First-principles data

crystal & symmetry & system & expt. & method & result \\
\hline
rock-salt MgS & Fm-3m & - & volume = 17.61 Å³/atom (diffraction) & r²SCAN+rVV10 & volume 17.4 Å³/atom \\
Au$_{2}$Ni$_{4}$In$_{2}$BC & #139 & - & - & DFT-HSE06 & theoretical band gap 0.00 eV \\
Ti$_{2}$Cd & #139 & keeping the Ti$_{2}$Zn lattice & - & PBEsol+DMFT & largest lasting moment of a d shell in the paramagnet 0.146 μB; largest instantaneous moment of a d shell 1.696 μB; mass enhancement of the quasiparticles 1.179 \\
ZrNiSi & #139 & - & - & DFT-PBEsol & volume 14.8 Å³/atom \\